Calculated properties

When IrMoO5 (Amm2) (-0.8% biaxial strain parallel to (001)) is calculated with GGA-PBEsol, the theoretical band gap Eg is 0.00 eV. When CoNi3Si8 (Pmmm) (+2.25% shear strain between [001] and [100]) is calculated with RPBE, the theoretical band gap Eg is 0.00 eV. We ran GGA-PBEsol on SnSi2O6 (C2) (-1.6% biaxial strain parallel to (001)) and found that its theoretical band gap Eg is 3.33 eV. When CuH (P63mc) (-1% biaxial strain parallel to (10-10)) is calculated with GW (G0W0 from PBEsol), the theoretical band gap Eg is 0.97 eV. We ran LDA on LiRuCd2 (Fm-3m) and found that its theoretical band gap Eg is 0.00 eV. When Zn4GeSi3Sb8 (P-4) is calculated with r²SCAN, the theoretical band gap Eg is 0.48 eV. We ran r²SCAN+D3(BJ) on an isolated sheet of NbPt2Se3S3 and found that its theoretical band gap Eg is 0.00 eV. We ran GGA-PBEsol on LiCuPbN2 (P-4m2) (under 8 GPa pressure) and found that its theoretical band gap Eg is 0.00 eV. When InAlSbAs (R3m) (lattice fixed to that of InGaSbAs) is calculated with GGA-PBE, the theoretical band gap Eg is 0.00 eV. When wurtzite HgTe (-1.2% biaxial strain parallel to (11-20)) is calculated with BLYP, the theoretical band gap Eg is 0.00 eV. Experiment gives unstrained HgTe (phase not stated) a band gap of 0.0 eV (zero-gap material). We ran LDA on NiPt (P2) and found that its theoretical band gap Eg is 0.00 eV. Experimentally, Pt0.5Ni0.5 (alloy, disordered fcc, Fm-3m) has a band gap of 0 eV (a metal, no gap). When GaAl2Sb3 (P3m1) is calculated with SCAN, the theoretical band gap Eg is 0.45 eV. We ran GGA-PBE on InAl2P3 (P3m1) (+2% uniaxial strain along [1-100]) and found that its theoretical band gap Eg is 1.27 eV. We ran r²SCAN on BaCaSn2O6 (I-42m) and found that its theoretical band gap Eg is 2.39 eV. When HfTiZr2O8 (I-42m) (+0.75% biaxial strain parallel to (001)) is calculated with GW (G0W0 from PBE), the theoretical band gap Eg is 5.33 eV. We ran HSE06@PBE on Na3AsS4 (I-43m) and found that its theoretical band gap Eg is 2.54 eV. We ran LDA+SOC on alpha-Bi and found that its theoretical band gap Eg is 0.00 eV. In experiments on it, the smallest direct gap is 0.01 eV (0 K, L-point gap of a semimetal, indirect band overlap). When GeSi2N4 (Pm) (under 3 GPa pressure) is calculated with GFN1-xTB (tight binding), the theoretical band gap Eg is 3.90 eV. We ran GW (G0W0 from PBE) on cubic perovskite AgMgF3 and found that its theoretical band gap Eg is 5.05 eV. We ran HSE on a sheet of Cu2WS4 (+4% uniaxial strain in its plane, at right angles to a shortest lattice vector, other dimensions held) and found that its theoretical band gap Eg is 2.51 eV. We ran GGA-PBE on GaB3P2Sb2 (R3m) and found that its theoretical band gap Eg is 0.51 eV. We ran rVV10 on ScB2N3 (C2/m) (lattice fixed to that of AlB2N3) and found that its theoretical band gap Eg is 1.39 eV. When BaHfGeCl (R3m) is calculated with PW91, the theoretical band gap Eg is 0.00 eV. When BaSrZrSnO6 (F-43m) (-1.2% biaxial strain in the (001) plane) is calculated with HSE06@PBE, the theoretical band gap Eg is 6.31 eV. We ran B3LYP on ZrSi6C7 (R3m) and found that its theoretical band gap Eg is 1.99 eV. We ran r²SCAN on HfZrSi2O8 (I-4m2) (at 12 GPa) and found that its theoretical band gap Eg is 5.61 eV. When CoSi2 (Cmce) (lattice fixed to that of CoGe2) is calculated with PW91, the theoretical band gap Eg is 0.00 eV. When Sr2AlTaO6 (C2/m) is calculated with HSEsol, the theoretical band gap Eg is 5.11 eV. When HfSiO4 (Cmmm) is calculated with LDA, the theoretical band gap Eg is 1.72 eV. Experiment gives HfSiO4 (amorphous) a band gap of 6.0 eV. When rock salt CsCl is calculated with r²SCAN, the theoretical band gap Eg is 5.47 eV. Experiment gives CsCl (Pm-3m) a band gap of 8.3 eV. When Pt3IrGe2Si2 (Pm) is calculated with GGA-PBEsol, the theoretical band gap Eg is 0.00 eV. We ran vdW-DF-cx on A15 Nb3Au (lattice fixed to that of Nb3Rh) and found that its theoretical band gap Eg is 0.00 eV. Measurements on unstrained Nb3Au (Pm-3n) find a band gap of 0 eV (a metal, no gap).